Calculated properties

| formula | space group | case | method | remark | result | experiment |
|---|---|---|---|---|---|---|
| monoclinic CaCd2Cs2Te4 | C2/m, No. 12 | - | PBEsol | - | calculated Eg^dir 1.521 eV | - |
| CuAu-ordered GaAlN2 | P-4m2 | at 3 GPa | WC | - | calculated Eg^dir 2.974 eV | - |
| AsOF | Pna21 | +2% uniaxial strain along [001] | r2SCAN50 | - | calculated Eg^dir 8.522 eV | - |
| BaSn2F6 | Immm | - | DD-r2SCANH | - | calculated Eg^dir 6.335 eV | - |
| rhombohedral AlInN2 | R3m, No. 160 | (10-10) in-plane biaxial strain of -1.5% | B3PW91 | - | calculated Eg^dir 2.354 eV | Al0.5In0.5N (alloy, wurtzite, P63mc): optical gap 2.56 eV (film, sputtered on sapphire, degenerate n-type 10^20-10^21 cm-3, Burstein-Moss shifted) |
| orthorhombic MgO4Ru | Pnc2, No. 30 | (001) in-plane biaxial strain of +0.8% | HSE06 | doubtful: it relaxed to a cell whose proportions differ from the given one's by over 8% | calculated Eg^dir 1.097 eV; elastic strain energy 0.997 meV atom⁻¹; mean in-plane stress (negative in compression) 1.845 GPa | - |
| tetragonal AsGaIn2P2 | I-4m2, No. 119 | (001) in-plane biaxial strain of +1.5% | r2SCAN50 | - | calculated Eg^dir 3.251 eV | - |
| tetragonal As6Ga7P | I-4m2, No. 119 | - | r2SCAN+SOC | - | calculated Eg^dir 1.035 eV | - |
| B1 BrNa | - | - | HSE06 | - | calculated Eg^dir 5.341 eV | band gap 7.5 eV (rock-salt, approximate) |
| orthorhombic CKN | Pnma, No. 62 | - | HSE06 | doubtful: two programs disagree under PBEsol | calculated Eg^dir 6.933 eV | - |
| tetragonal Cs2H4Mg | I4/mmm, No. 139 | ε_[100] = -0.8%, uniaxial | PBEsol | - | calculated Eg^dir 3.125 eV | - |
| rhombohedral Al3GaN4 | R-3m, No. 166 | ε_[1-100] = -1.5%, uniaxial | BLYP+D3(BJ) | - | calculated Eg^dir 3.917 eV | Al0.75Ga0.25N (alloy, wurtzite, P63mc): band gap 5.25 eV (film, 300 K, deep-UV photoluminescence) |
| orthorhombic F3P | Ama2, No. 40 | external pressure of 0.5 GPa | DD-RSH-CAM | - | calculated Eg^dir 11.04 eV | - |
| monoclinic I7PbScSn | Cm, No. 8 | - | HSE06 | - | calculated Eg^dir 2.594 eV | - |
| rhombohedral InN2Sc | R3m, No. 160 | (0001) in-plane biaxial strain of -0.5% | DD-RSH-CAM | - | calculated Eg^dir 2.412 eV | - |
| Fr2Cs6Te3Se | Fmm2 | - | PBEsol | - | calculated Eg^dir 1.721 eV | - |
| Al2O4Zn spinel | - | - | PBEsol+D3(BJ) | - | calculated Eg^dir 4.148 eV | - |
| α-BeO | - | ε_[1-100] = +1%, uniaxial | LDA | - | calculated Eg^dir 7.577 eV | unstrained BeO (wurtzite, P63mc): band gap 10.6 eV |
| orthorhombic Al2B4N3P3 | C222, No. 21 | - | r2SCAN | - | calculated Eg^dir 0.849 eV | - |
| rhombohedral PbSnTe2 | R3m, No. 160 | ε_[1-100] = -1.2%, uniaxial | optB88-vdW | - | calculated Eg^dir 1.036 eV | - |
| tetragonal Bi4KRb3Sr4 | I4mm, No. 107 | (001) in-plane biaxial strain of +2.4% | MN15 | - | calculated Eg^dir 2.009 eV | - |
| BN | Fmm2 | +4.5% shear strain between [100] and [010] | r2SCAN+rVV10 | - | calculated Eg^dir 5.112 eV | BN (hexagonal layered, P63/mmc): smallest direct gap 6.36 eV (film, 300 K, photocurrent excitation spectroscopy) |
| monoclinic O5PbW | Cm, No. 8 | - | PBEsol | - | calculated Eg^dir 1.234 eV | - |
| tetragonal Ga4NP3 | P-4m2, No. 115 | - | GW (G₀W₀@r2SCAN) | - | calculated Eg^dir 1.448 eV | - |